compound; symmetry; system; theory; remark; result; measured
lanthanum yttrium scandium oxide La2YScO6; No. 187; -; DFT-HSE06; -; "orientationally averaged effective hole mass (harmonic average) 1.565 m_0; highest zone-center phonon frequency of the computed cell 654.6 cm⁻¹; mixing energy relative to LaYO3 and LaScO3 in the P-6m2 structure 15.33 meV atom⁻¹"; -
PbCd3Zn2Se6; Cm; -; DFT-HSE06; -; theoretical E_gap 1.9 eV; -
Ta-Ni-Ga compound TaNiGa; No. 216; +2% biaxial strain in the (001) plane, other dimensions held; B1WC; -; "theoretical Eg^dir 0.665 eV; energy relative to the unstrained structure 15.02 meV atom⁻¹; mean in-plane normal stress in the tension-positive convention 8.174 GPa"; -
Mg-Ti-Cu compound MgTi2Cu3; No. 123; -; EAM (force field); doubtful: it relaxed to a cell whose proportions differ from the given one's by over 8%; "Voigt–Reuss–Hill shear modulus 25.76 GPa; modulus of elasticity (Hill average) 70.74 GPa; elastic constant C11 114.9 GPa; elastic constant C12 77.03 GPa; elastic constant C13 89.89 GPa; elastic constant C33 94.21 GPa"; -
Ca2SnS3; P-3m1; -; DFT-PBEsol; -; "orientationally averaged effective hole mass (harmonic average) 0.405 m_0; Voigt–Reuss–Hill shear modulus 36.82 GPa; modulus of elasticity (Hill average) 92.05 GPa; elastic constant C11 104.4 GPa; elastic constant C12 31.86 GPa"; -
La-Au-Pt compound LaAu2Pt3; No. 65; -; MACE-MPA-0 (machine-learned potential); without LO-TO splitting; highest optical phonon frequency at Γ 189 cm⁻¹; -
ordered MgAl0.75Ga0.25AsO; No. 1; -; r2SCAN+D3(BJ)-ATM; doubtful: it includes the strain energy of another functional's geometry; formation energy -1.6 eV per atom; -
calcium magnesium selenide Ca3MgSe4; No. 221; -; PBE0; -; theoretical E_gap 2.6 eV; -
lutetium tantalum oxide LuTaO4; No. 13; +1.6% uniaxial strain along [010]; DFT-PBEsol; -; lowest optical-branch frequency at the BZ center (negative for an imaginary mode) 88.61 cm⁻¹; -
Co-Pt-Ni compound CoPtNi2; No. 123; -; DFT (LDA); -; "electronic DOS in a window of about ±0.2 eV centered on the Fermi energy 1.498 states/eV per atom; mean Fermi velocity ⟨vF⟩ 2.635 10⁵ m/s; degree of spin polarisation around EF -58.50 %; maximum local spin moment 1.619 μ_B"; -
titanium silver nitride Ti3AgN2; No. 194; -; DFT-r2SCAN; -; "ρ 6.324 g/cm3; mean nearest-neighbour (NN) spacing 2.203 Å; lattice parameter a 3.014 Å; cell parameter along the c axis 18.66 Å; ⟨d⟩ from the Ag site to its 12 NNs 2.968 Å"; -
Ti-V-Ir compound TiV2Ir; No. 216; -; DFT-r2SCAN; -; mean atomic volume 14 Å³ per atom; -
hexagonal Mn3Ge; P63/mmc; -; PBEsol+DMFT; -; "largest long-lived d-shell local moment in the paramagnetic state 3.088 μ_B; largest instantaneous d-shell moment m_inst 3.371 μ_B"; -
cobalt silver indium selenide CoAgInSe3; No. 8; -; MACE-MPA-0 (machine-learned potential); not the ground state; compression modulus 42 GPa; -
N; No. 71; at 3 GPa; PBE0; -; theoretical Eg^dir 9.876 eV; N2 (Pa-3): optical gap = 8.5 eV (film, 6 K, VUV absorption)
SrPb2SnTe4; P4/mmm; -; DFT-r2SCAN; without LO-TO splitting; highest optical phonon frequency at Γ 141 cm⁻¹; -
ordered Hf0.5Zr0.5W2; No. 216; -; DFT-PBEsol; -; "electronic DOS in a window of about ±0.2 eV centered on the Fermi energy 0.432 states/eV per atom; Drude ħω_p (rms average over x, y and z) 4.708 eV; direction-averaged ρλ 14.55 10⁻¹⁶ Ω m²"; -
lithium silver gallium sulfide LiAgGa2S4; No. 82; -; DFT-PBEsol; -; θD from the mean sound velocity 292.5 K; -
ordered Si0.5Sn0.5; No. 8; -; DFT-PBEsol; -; "lattice parameter a 10.37 Å; lattice parameter b 10.66 Å; cell parameter along the c axis 3.051 Å; ρ 5.779 g/cm3; mean nearest-neighbour (NN) spacing 2.611 Å; conventional unit-cell parameter β 90.00 °"; -
zirconium sulfide ZrS3; No. 11; -; r2SCAN+D3(BJ); -; lowest optical-branch frequency at the BZ center (negative for an imaginary mode) 83.45 cm⁻¹; -
GeS2; Ibam; -; DFT (LDA); without LO-TO splitting; highest optical phonon frequency at Γ 446 cm⁻¹; -
InAlSb2; P-4m2; at 3 GPa; LAK; -; mean atomic volume 32 Å³ per atom; -
Ba-Cu-Al compound Ba2Cu3Al; No. 8; -; DFT-PBEsol; -; lowest optical-branch frequency at the BZ center (negative for an imaginary mode) 55.15 cm⁻¹; -
Ba2NF; No. 166; +0.8% biaxial strain in the (0001) plane; HSEsol+SOC; -; theoretical Eg^dir 1.805 eV; -
barium yttrium gold sulfide Ba2YAu5S6; No. 12; on the lattice of Ba2YAg5S6; DD-r2SCANH; -; theoretical E_gap 1.5 eV; -
tungsten sulfide W2S; No. 129; -; GFN1-xTB (tight binding); doubtful: it relaxed to a cell whose proportions differ from the given one's by over 8%; lowest optical-branch frequency at the BZ center (negative for an imaginary mode) 72.00 cm⁻¹; -
CsH2I; No. 59; -; WC; -; lowest optical-branch frequency at the BZ center (negative for an imaginary mode) -145.2 cm⁻¹; -
cesium platinum hydride CsPtH2; No. 63; on the lattice of FrPtH2; DFT-PBEsol; -; lowest optical-branch frequency at the BZ center (negative for an imaginary mode) 12.47 cm⁻¹; -
Ti-Au-Al compound TiAuAl; No. 187; -; RPA@r2SCAN; -; formation energy -0.5 eV per atom; -
RbAgTiF6; P312; on the lattice of KAgTiF6; r2SCAN+D3(BJ)-ATM; -; "lowest optical-branch frequency at the BZ center (negative for an imaginary mode) -61.74 cm⁻¹; mean electronic dielectric constant ε∞ 2.327; static refractive index n(0) averaged over directions 1.526; Δn (ne − no) -0.101"; -
ScAlNAs; R3m; -; HISS; -; mean atomic volume 18 Å³ per atom; -
ordered AgGa0.5Al0.5S2; No. 82; -; DFT-PBEsol; -; compression modulus 74 GPa; -